DFT results

HfSSe (space group #2); rev-vdW-DF2; calculated widest gap near the Fermi level: 0.620 eV; calculated gap between filled and empty levels: 0.620 eV
rhombohedral double perovskite Ba2BiTaO6; vdW-DF-cx; calculated widest gap near the Fermi level: 2.551 eV; calculated gap between filled and empty levels: 2.551 eV; vs lab value: Ba2BiTaO6 (R-3): band gap 3.2 eV (film, 40 nm, optical absorption)
Cd2HfSnO6 (space group R3); LDA; calculated widest gap near the Fermi level: 1.900 eV; calculated gap between filled and empty levels: 1.900 eV
AlPS2Se2 (space group P222); TASK; calculated widest gap near the Fermi level: 2.508 eV; calculated gap between filled and empty levels: 2.508 eV
Bi3PS3 (space group #11), neutral point defect V_Bi (next to 3 P and 3 S), supercell size: 28 atoms; HSE06; calculated widest gap near the Fermi level: 0.722 eV; calculated gap between filled and empty levels: 0.000 eV
ZnPo (zinc polonide) (space group #216), point defect Au_Zn, substituted fraction x = 1/16; HSE06; calculated widest gap near the Fermi level: 0.206 eV; calculated gap between filled and empty levels: 0.000 eV
K4MnBr6 (space group R-3c); r2SCAN; calculated widest gap near the Fermi level: 3.437 eV; calculated gap between filled and empty levels: 3.437 eV
GaAlAsSb (space group R3m); HSE06; calculated widest gap near the Fermi level: 0.471 eV; calculated gap between filled and empty levels: 0.471 eV
GaAlBAs3 (space group #6); r²SCAN+D3(BJ)-ATM; calculated widest gap near the Fermi level: 0.856 eV; calculated gap between filled and empty levels: 0.856 eV
Mg2CdZn3S6 (space group #8), neutral point defect V_S (next to 3 Mg and 1 Zn), supercell size: 48 atoms; HSE06; calculated widest gap near the Fermi level: 2.804 eV; calculated gap between filled and empty levels: 2.804 eV
Sc2In3Ga3N8 (space group #156), neutral point defect V_In (site 1 of 3), supercell size: 48 atoms; r²SCAN+D3(BJ)-ATM; calculated widest gap near the Fermi level: 0.224 eV; calculated gap between filled and empty levels: 0.224 eV
CsAgBr2Cl (space group #139), neutral point defect V_Cl, supercell size: 30 atoms; r2SCAN; calculated widest gap near the Fermi level: 1.647 eV; calculated gap between filled and empty levels: 0.000 eV
MgSn4Te5 (space group C2/m); B3PW91 (remark: doubtful); calculated widest gap near the Fermi level: 0.686 eV; calculated gap between filled and empty levels: 0.686 eV
Al7P5As2 (space group R3m); HSE06; calculated widest gap near the Fermi level: 1.905 eV; calculated gap between filled and empty levels: 1.905 eV
SrSc2Te4 (space group #11), point defect Y_Sr, substituted fraction x = 1/4; r2SCAN; calculated widest gap near the Fermi level: 0.352 eV; calculated gap between filled and empty levels: 0.000 eV
Cd8S3Se5 (space group P3m1), neutral Cd vacancy (site 1 of 8), 48-atom cell; PBEsol; calculated widest gap near the Fermi level: 0.542 eV; calculated gap between filled and empty levels: 0.000 eV